TiNi6Bi in No. 123 by PBEsol → softest optical mode frequency at q = 0 (negative if unstable) 91.12 1/cm
Na2H16SO12 in No. 2 by vdW-DF-C09 → conduction-band effective mass 0.53 m_0
Nb2W2CN2 in Imm2 by HISS → theoretical Eg 0.00 eV
Ta7Co in No. 229 by optB86b-vdW → DOS within ~0.2 eV of EF 1.107 states/eV per atom
C10H12As2O4 in No. 2 by r2SCAN+D3(BJ) → V/N 10.7 A^3/atom
Hf5Al2C3 in R-3m by PBEsol → V/N 15.5 A^3/atom
RbInBiH in P3m1, on the lattice of CsInBiH by r2SCAN+rVV10 → bulk modulus B0 16 GPa
Mo15Sn2Se19 in No. 167, ε_biax = -3% in the (0001) plane, all other strains zero by r²SCAN → softest optical mode frequency at q = 0 (negative if unstable) 24.21 1/cm
W2NiPt in No. 123 by PBEsol → V/N 14.1 A^3/atom
Na2AuGaF6 in C2/m, +1% biaxial strain in the (100) plane, other dimensions held by r²SCAN → strain-induced change in total energy 0.188 meV per atom, ⟨σ∥⟩ (tension positive) 0.767 GPa
C24H16F4I2N2 in No. 2, uniaxial strain ε = +1.2% along [010] by RS-DDH → theoretical minimum direct band gap 5.360 eV
TaNi2Si2 in No. 139 by HSE06 → DOS within ~0.2 eV of EF 0.247 states/eV per atom
MnSeO4 in No. 63, -2.25% isotropic strain within the (001) plane by r²SCAN → V/N 12.9 A^3/atom; vs experiment: unstrained MnSeO4 (Pnma): volume 13.39 Å³/atom (diffraction)
RuO4 in No. 15, -1% isotropic strain within the (001) plane by r2SCAN+D3(BJ) → longest O–neighbour distance in the first coordination sphere 1.688 Å, εzz (z normal to the (001) plane) 0.513 %
Cu2Pb2PBi3 in No. 5 by r²SCAN → DOS within ~0.2 eV of EF 0.257 states/eV per atom
ordered VPtS3Te0.5Se0.5 in No. 1, nonmagnetic calculation by HSE06+D3(BJ) → V/N 18.0 A^3/atom